First-principles data

ordered BiSbSe1.5Te1.5 (space group Cm), +3% biaxial strain in the (001) plane / PBE+D3(BJ) / lattice constant a: 20.29 Å / lattice constant b: 4.324 Å / lattice constant c: 7.121 Å / density: 6.899 g/cm³ / mean distance to the nearest neighbour: 2.926 Å / shortest distance from Bi to its first shell of neighbours: 2.889 Å
Bi2 Mg2 Sr1 (space group P-3m1), -2.4% uniaxial strain along [11-20] / DFT-PBEsol / lattice constant a: 4.789 Å / lattice constant c: 7.937 Å / density: 5.932 g/cm³ / mean distance to the nearest neighbour: 3.002 Å / shortest distance from Bi to its first shell of neighbours: 2.907 Å / longest distance from Bi to its first shell of neighbours: 2.966 Å
Al2 Ga3 N6 Sc1 (space group P3m1), at 2 GPa / DFT-PBE / lattice constant a: 3.217 Å / lattice constant c: 15.67 Å / density: 4.636 g/cm³ / mean distance to the nearest neighbour: 1.943 Å / shortest distance from Ga to its first shell of neighbours: 1.957 Å / longest distance from Ga to its first shell of neighbours: 1.982 Å
ordered Hf0.5Zr0.25Ti0.25O2 (space group Pmm2) / DFT-PBE / lattice constant a: 3.971 Å / lattice constant b: 6.368 Å / lattice constant c: 9.519 Å / density: 4.306 g/cm³ / mean distance to the nearest neighbour: 1.942 Å / shortest distance from Zr to its first shell of neighbours: 1.964 Å
ordered LiTa0.5Nb0.5O3 (space group C2), +0.5% uniaxial strain along [010] / DFT-PBE / lattice constant a: 5.090 Å / lattice constant b: 9.771 Å / lattice constant c: 5.145 Å / density: 5.060 g/cm³ / mean distance to the nearest neighbour: 1.983 Å / shortest distance from Li to its first shell of neighbours: 2.049 Å
Cr1 Mg1 O5 V1 (space group C2/c) / PBE+U / lattice constant a: 6.401 Å / lattice constant b: 8.722 Å / lattice constant c: 7.100 Å / β of the conventional cell: 113.4 °
Ag1 Ca2 Sn1 (space group Amm2), +2.4% biaxial strain in the (100) plane / DFT-PBEsol / lattice constant a: 4.719 Å / lattice constant b: 4.001 Å / lattice constant c: 11.90 Å / density: 4.532 g/cm³ / mean distance to the nearest neighbour: 3.055 Å / shortest distance from Sn to its first shell of neighbours: 2.886 Å
B1 La1 N1 Ni1 (space group P4/nmm), +2.4% biaxial strain in the (110) plane / DFT-PBEsol / lattice constant a: 3.721 Å / lattice constant c: 7.546 Å / density: 7.077 g/cm³ / mean distance to the nearest neighbour: 1.906 Å / shortest distance from Ni to its first shell of neighbours: 2.152 Å / longest distance from Ni to its first shell of neighbours: 2.152 Å; vs lab value: unstrained B1 La1 N1 Ni1 (P4/nmm): a = 3.72, c = 7.59 Å